CMn2 [C2/m], ↑↓↑↓ spin order by MGGAC => total magnetic moment per atom 0.00 μB/atom
Ba5Ca2Sr3Zn2 [Imm2] by r2SCAN => DOS near EF (about ±0.4 eV) 1.194 states/eV per atom
Mn5Pt [P-62m] by OFR2 => ΔHf 0.00 eV atom⁻¹
AuF5Si6 [Cmcm] by r2SCAN+D3(BJ) => strong-absorption onset (α = 10 μm⁻¹) 1.044 eV, reflectance at 589 nm 18.13 %, refractive index n (λ = 589 nm) 1.867, optical constant k at λ = 589 nm 0.950, refractive index n (λ = 193 nm) 1.901, optical constant k at λ = 193 nm 1.038
Ag4AuCuTe8V2 [I-4m2] by r2SCAN => unit-cell parameter a 9.045 Å, c-axis length 12.15 Å, mass density 6.064 g/cm3, average nearest-neighbor distance ⟨dNN⟩ 2.624 Å
PtAg6 [I4/mmm], on the lattice of NiAg6 by PBEsol => calculated band gap Eg 0.00 eV
Al3FeSc4 [P4/mmm] by PBEsol => ΔHf -0.42 eV atom⁻¹
Se3Ta2 [P21/m], +1% uniaxial deformation along [100] by HSE06 => calculated band gap Eg 0.00 eV
La3LuMg4 [P4/mmm], (001) biaxial strain, ε = +2.25% by r2SCAN => strain along the (001) plane normal -2.832 %
beryllium selenide (BeSe) [P63/mmc], external pressure of 6 GPa by PBEsol => conduction-band effective mass 0.42 m_e
C32H30O8S2 [P-1], at 0.5 GPa by M05-2X => calculated minimum vertical band gap 3.306 eV
YInHf2O7 [Imma] by PBEsol => conduction-band effective mass 0.31 m_e
rhombohedral tungsten disulfide, +0.5% uniaxial deformation along [1-100] by HSE06+D3 => unit-cell parameter a 3.155 Å, c-axis length 18.90 Å, mass density 7.601 g/cm3, average nearest-neighbor distance ⟨dNN⟩ 2.391 Å, shortest S–neighbor distance in the first coordination shell 2.391 Å, largest S–ligand distance in the first coordination shell 2.395 Å; vs experiment: unstrained WS2 (3R, R3m): a = 3.16, c = 18.45 Å, density 7.73 g/cm³
cubic antiperovskite Ca3GeO [Pm-3m], at 4 GPa by B3LYP => calculated minimum vertical band gap 0.936 eV, optical transition energy (median) 3.586 eV; vs experiment: Ca3GeO (Imma): optical gap 0.8 eV (from a Tauc plot for a direct gap, at room temperature, by diffuse reflectance, on a pressed powder)
MoPd3Se6Te2 [P1] by PET-OMAD-S (machine-learned potential) => bulk modulus B0 60 GPa
niobium pentachloride (NbCl5) [P63/mmc] by HSE06+D3 (remark: doubtful: two programs disagree under rev-vdW-DF2) => mean atomic volume 32.5 Å3/atom; vs experiment: NbCl5 (C2/m): volume 26.88 Å³/atom (diffraction)
C16H22O8 [P-1], external pressure of 1 GPa by HSE06+D3(BJ) => calculated band gap Eg 3.92 eV
Nb2Mo3N5 [P-6m2] by RPA@r2SCAN => ΔHf -0.65 eV atom⁻¹
Cd2Se3TeZn2 [C2] by vdW-DF-C09 => conduction-band effective mass 0.07 m_e
CrCsH6MgRb [P3m1], AFM, alternating (10-10) planes by PBEsol+SOC (remark: doubtful: it includes the strain energy of another functional's geometry) => energy relative to the FM-initialized state 1.52 meV per Cr atom
gallium vanadate (GaVO4) [Cmcm], +1.5% uniaxial deformation along [100] by PET-OMat-S+D3(BJ) (machine-learned potential) => mean atomic volume 11.9 Å3/atom
Hg2MgSe6Zn3 [Pmm2] by r2SCAN => strong-absorption onset (α = 10 μm⁻¹) 2.332 eV, reflectance at 589 nm 25.19 %, refractive index n (λ = 589 nm) 2.992, optical constant k at λ = 589 nm 0.248, refractive index n (λ = 193 nm) 1.993, optical constant k at λ = 193 nm 1.801
Pt2SnU [P63/mmc], (0001) biaxial strain, ε = +0.8% by LDA => calculated band gap Eg 0.00 eV; vs experiment: unstrained Pt2SnU (ZrPt2Al type, P63/mmc): band gap 0 eV (a metal, no gap)
CsCl-type AlPd, (001) biaxial strain, ε = +1.6% by LAK (remark: doubtful: the k-mesh, or the interpolation on it, may be too coarse) => mean atomic volume 14.9 Å3/atom